Computed values

A Ba$_{Rb}$ center in RbNbOBr$_{4}$ [C2] (1/4 substitution) was studied in r²SCAN+rVV10, where its substitution energy E$_{sub}$ equals -2.1 eV.

Cs3K3H4F2 [C2] was studied in r²SCAN+D3(BJ)-ATM+SOC, where its atomic volume equals 25 Å³/atom.

A Fe$_{Co}$ center in Co$_{2}$CuSi$_{2}$ [P4/mbm] (1/12 substitution) was studied in r2SCAN meta-GGA, where its density of states within about 0.4 eV of the Fermi energy equals 0.336 states/eV per atom.

Within r2SCAN meta-GGA, a Pd$_{Ir}$ center (next to 6 Ga and 7 Ir) in Ir$_{2}$Ga [P2/m] (1/16 substitution) is found to have a substitution energy E$_{sub}$ of -0.4 eV.

Within r2SCAN meta-GGA, Ir substituting for V in A15 V3Sn [Pm-3n] (1 in 24) is found to have a density of states within about 0.4 eV of the Fermi energy of 1.053 states/eV per atom.

Within HSE06 hybrid DFT, C substituting for N (site 2 of 2) in B5N4P [I-4m2] (25% C) is found to have a calculated HOMO-LUMO gap of 0.000 eV.

Within OFR2, an As$_{Se}$ center in MgIn$_{2}$Se$_{4}$ [P$\bar{4}$2m] (1/16 substitution) is found to have a calculated largest eigenvalue gap in the neighborhood of the Fermi level of 0.773 eV and a calculated HOMO-LUMO gap of 0.773 eV.

A neutral Vac$_{Mg}$ center in MgZn$_{2}$S$_{2}$Te [P3m1] (relative to the pure elements, supercell of 54 atoms) was studied in AM05 (remark: doubtful: it includes the strain energy of another functional's geometry), where its energy of formation equals 3.9 eV.

Within DFT (PBEsol), the (100) surface of Pd7AlGe2 [I4/mmm] (8.0 Å film) is found to have a work function Φ of 4.8 eV.

Experimentally, Fe (Im-3m) has a mean surface energy of 2 J/m² (rounded value). Within r2SCAN meta-GGA, a Fe(001) slab [Fm$\bar{3}$m] (10.2 Å thin film) (remark: doubtful: it includes the strain energy of another functional's geometry) is found to have a specific surface energy of 1.2 J m⁻².

Within DFT-LDA, an Au$_{8}$Sn(110) slab [I4/mmm] (12.5 Å thin film) is found to have a work function Φ of 4.9 eV.

Measurements on Mn3Sn (P63/mmc) find an ordered moment of 3 μB (for Mn, by neutron diffraction). Within r2SCAN meta-GGA, Mn$_{3}$Sn [P6$_{3}$/mmc] is found to have a density of states within about 0.4 eV of the Fermi energy of 0.949 states/eV per atom, a spin polarization near the Fermi level of -14.39 % and a largest single-site spin moment (m$_{max}$) of 2.787 μ_B.

V$_{2}$GaSi$_{3}$ [Fdd2] was studied in r2SCAN meta-GGA, where its formation energy from the elements equals -0.1 eV/atom.

Within DFT (PBEsol), a GdPdIn(10$\bar{1}$0) slab [P$\bar{6}$2m] (13.1 Å thin film) is found to have a density of states within about 0.2 eV of the Fermi energy of 0.951 states/eV per atom, a spin polarization near the Fermi level of -18.10 % and a largest single-site spin moment (m$_{max}$) of 7.016 μ_B.

Within HSE12s, TaPtS2Se2 [Cm] is found to have a calculated energy gap of 0.0 eV.

A Ga$_{Si}$ center in Mn$_{5}$Si$_{3}$ [P6$_{3}$/mcm] (1/12 substitution) was studied in r2SCAN meta-GGA (remark: doubtful: the cells may be in different spin or electronic states, so their differences needn't come from the stated change), where its substitution energy E$_{sub}$ equals -9.0 eV.

A Co$_{Mn}$ center in MnFe$_{3}$N$_{4}$ [I$\bar{4}$2m] (1/4 substitution) was studied in r²SCAN+rVV10, where its substitution energy E$_{sub}$ equals 0.5 eV.

Within mBEEF, Mg$_{3}$ZrAu$_{2}$ [Pmc2$_{1}$] (remark: doubtful: it includes the strain energy of another functional's geometry) is found to have a formation energy from the elements of -0.6 eV/atom.

Within WC, a Cl$_{O}$ center (site 1 of 3) in a sheet of SnI$_{2}$O$_{6}$F$_{2}$ (1/18 substitution) is found to have a total spin moment m$_{s}$ of the cell of 1 μ_B and a largest single-site spin moment (m$_{max}$) of 0.461 μ_B.

Within HSE06 hybrid DFT, a Mn$_{4}$RhCo$_{3}$(100) slab [I4/mmm] (10.1 Å thin film) is found to have a work function Φ of 4.1 eV.

Within r2SCAN meta-GGA, a neutral Vac$_{Pd}$ center (site 2 of 2) in Pd$_{2}$F$_{5}$ [P$\bar{1}$] (28-atom host supercell, F-rich regime) is found to have an energy of formation of -3.5 eV.

Within r2SCAN meta-GGA, a La$_{Ca}$ center in CaPd$_{3}$Au$_{2}$ [P6/mmm] (1/6 substitution) is found to have an a-axis length of 5.414 Å, a unit cell dimension c of 4.502 Å, an average distance from the impurity site to the 18 nearest atoms of 3.396 Å and a volumetric strain based on volume per atom of 0.520 %.

a Mg$_{5}$La$_{2}$Y(110) slab [I4/mmm] (12.9 Å thin film) was studied in DFT (PBEsol), where its specific surface energy equals 0.9 J m⁻².

A freestanding sheet of AgCoCl$_{3}$ [Cmc2$_{1}$] (1-layer) was studied in rVV10 (remark: not the ground state), where its formation energy from the elements equals -0.6 eV/atom.